Computed values

At the rev-vdW-DF2 level, a 2D slab of 2H-niobium diselenide (2 layers) shows a work function of 5.80 eV. When NbSe2 (P63/mmc) is measured, the work function is 5.9 eV.

At the DFT-PBE level, the (11-20) surface of ZrWC2 (P-6m2) (9.1 Å film) shows a work function of 3.39 eV.

At the DFT-PBE level, a Bi4Te2Se(11-20) slab (R-3m) (11.0 Å film) shows a work function of 4.13 eV.

According to DFT-r2SCAN, the (100) surface of Ta2Se (P4/nmm) (6.7 Å film) has a work function of 3.97 eV.

According to DFT-r2SCAN, a CrNb2CN2(010) slab (Imm2) (4.3 Å film) has a work function of 3.44 eV.

At the PBE+D3(BJ) level, a 2D slab of vanadium disulfide (P-3m1) (3 layers) shows a work function of 5.50 eV.

According to DFT (LDA), the (0001) surface of Ti3Pb (P63/mmc) (7.1 Å film) has a work function of 4.04 eV.

At the DFT (LDA) level, a Mg2Zn(001) slab (C2/c) (7.5 Å film) shows a work function of 4.02 eV.

At the DFT-PBEsol level, a cobalt monoboride(001) slab (Pnma) (5.8 Å film) shows a work function of 5.16 eV.

According to PW91, a BaAu2PbO4(010) slab (C2/m) (9.5 Å film) (remark: doubtful) has a work function of 4.42 eV.

At the DFT-PBE level, an ordered Ta0.5Nb0.5C(11-20) slab (R-3m) (6.3 Å film) shows a work function of 4.11 eV.

According to DFT-PBE, a TaW(010) slab (Cmmm) (11.5 Å film) has a work function of 4.76 eV.

At the PBE+D3(BJ) level, a 2D slab of LaGaTe3 (P3m1) (1 layer) (remark: doubtful) shows a work function of 4.54 eV.

At the DFT-PBE level, a WMnAs(100) slab (P4/nmm) (5.7 Å film) (remark: doubtful) shows a work function of 4.67 eV.

At the DFT-PBEsol level, an alpha-strontium disilicide(001) slab (4.9 Å film) shows a work function of 3.40 eV.

According to DFT-PBEsol, an epsilon-Cu3Sn(100) slab (Pmmn) (6.4 Å film) has a work function of 4.66 eV.